compound & space group & system & theory & remark & result & experiment \\
\hline
Cd$_{2}$HgSSe$_{2}$ & No. 36 & - & DFT-PBEsol & - & Debye temperature from elastic constants 174.1 K & - \\
Cd$_{3}$Zn$_{3}$S$_{4}$Te$_{2}$ & No. 156 & substitutional Sb impurity at the Te site (SbTe) (site 2 of 2), 1/8 substitution & DFT-PBEsol & doubtful: the moment doesn't fit the electron count, so bands are partly filled on this k-mesh & net spin magnetic moment per cell 0.556 μ_B; largest single-site spin moment (m$_{max}$) 0.124 μ_B & - \\
Hf$_{3}$TiS$_{6}$Se$_{2}$ & No. 8 & - & r2SCAN+D3(BJ) & - & V/N 22.2 Å3/atom & - \\
Rb2KTa2NbO9 & P3m1 & - & DFT (r2SCAN) & - & G$_{Hill}$ 32.57 GPa; Young's modulus (Voigt–Reuss–Hill average) 90.11 GPa; elastic stiffness c11 249.2 GPa; elastic stiffness c12 92.50 GPa; elastic stiffness c13 56.17 GPa; elastic stiffness c33 252.8 GPa & - \\
Ba4GeP & P4/mmm & neutral P vacancy, 24-atom cell, from the pure elements & r2SCAN+SOC & doubtful: it includes the strain energy of another functional's geometry & energy of formation 3.59 eV & - \\
La$_{2}$Cu$_{2}$GeSn & No. 187 & neutral La vacancy defect (VLa), 24-atom simulation cell, with respect to the elemental phases & DFT (LDA) & doubtful: it includes the strain energy of another functional's geometry & energy of formation 4.31 eV & - \\
HfTa$_{4}$Si$_{3}$ & No. 140 & (100)-oriented surface, 10.0 Å thick film & DFT-PBEsol & - & E$_{surf}$ 2.72 J m⁻² & - \\
Br$_{2}$ICl & No. 12 & - & vdW-DF & doubtful & electron effective mass m* 3.13 mₑ & - \\
SrPdZnGe2 & I-4m2 & neutral He interstitial, 25-atom cell, from the pure elements & DFT-PBEsol & - & energy of formation 1.60 eV & - \\
Pt$_{4}$NiAg & No. 123 & (101)-oriented surface, 8.0 Å thick film & DFT (r2SCAN) & - & work function Φ 4.98 eV & - \\
Cs2LiCrBr6 & P-3m1 & (10-10) surface, 19.3 Å film & hybrid DFT (HSE06) & - & valence band maximum below the vacuum level 6.29 eV & - \\
ScSbTe$_{3}$ & No. 62 & (010)-oriented surface, 8.4 Å thick film & BEEF-vdW & doubtful: it includes the strain energy of another functional's geometry & E$_{surf}$ 0.36 J m⁻² & - \\
Al2S2Se & C2/m & - & rVV10 & - & formation energy per atom -1.05 eV per atom & - \\
LaScO$_{3}$ & No. 187 & (11$\bar{2}$0)-oriented surface, 14.8 Å thick film & HISS & - & computed energy gap 2.35 eV & bulk LaScO3 (Pnma): band gap = 6.0 eV (onset of optical conductivity) \\
Mg$_{2}$ScZn$_{9}$ & No. 12 & - & DFT (LDA) & - & mean density of states in a window of roughly ±0.4 eV centred on E$_{F}$ 0.354 states/eV per atom & - \\
Sc$_{4}$Rh$_{2}$PdZn & No. 166 & - & r2SCAN+SOC & - & mean density of states in a window of roughly ±0.4 eV centred on E$_{F}$ 0.554 states/eV per atom & - \\
Ta$_{2}$VO$_{6}$ & No. 136 & substitutional Ga impurity at the vanadium site (Ga$_{\mathrm{V}}$), 1/4 substitution & DFT (r2SCAN) & not the ground state & unit cell dimension a 4.747 Å; lattice parameter c 9.131 Å; average distance from the impurity site to the 6 nearest atoms 2.027 Å; volumetric strain based on volume per atom -0.833 % & - \\
Cs2RbMnO4 & Imm2 & (100) surface, 15.7 Å film & HISS & - & net spin moment 0.25 μB per atom & - \\
MoCo$_{3}$Al$_{2}$ & No. 123 & (101)-oriented surface, 13.1 Å thick film & DFT (r2SCAN) & - & average distance from each atom to its closest neighbor 2.423 Å; distance between the top and bottom atomic planes of the slab 12.29 Å; minimum atomic pair distance r$_{min}$ 2.365 Å & - \\
HfPd$_{5}$Al & No. 123 & substitutional Ti impurity at the Hf site (TiHf), 25% Ti doping & DFT-PBEsol & - & mean density of states in a window of roughly ±0.4 eV centred on E$_{F}$ 0.228 states/eV per atom & - \\
Fe$_{5}$Co$_{3}$ & No. 139 & (100)-oriented surface, 4.0 Å thick film & hybrid DFT (HSE06) & doubtful: it includes the strain energy of another functional's geometry & E$_{surf}$ 2.44 J m⁻² & - \\
La$_{4}$MoSeS$_{2}$Te$_{8}$ & No. 8 & - & HSE06+D3(BJ) & - & net spin moment 0.08 μB per atom & - \\
Ti$_{2}$PdIn & No. 123 & substitutional Ni impurity at the Pd site (NiPd), 1/8 substitution & DFT (r2SCAN) & - & unit cell dimension a 3.975 Å; lattice parameter c 4.264 Å; average distance from the impurity site to the 12 nearest atoms 2.844 Å; volumetric strain based on volume per atom -0.816 % & - \\
Zn$_{3}$Al & No. 123 & (110)-oriented surface, 7.8 Å thick film & r2SCAN+D3(BJ) & - & mean density of states in a window of roughly ±0.2 eV centred on E$_{F}$ 0.378 states/eV per atom & - \\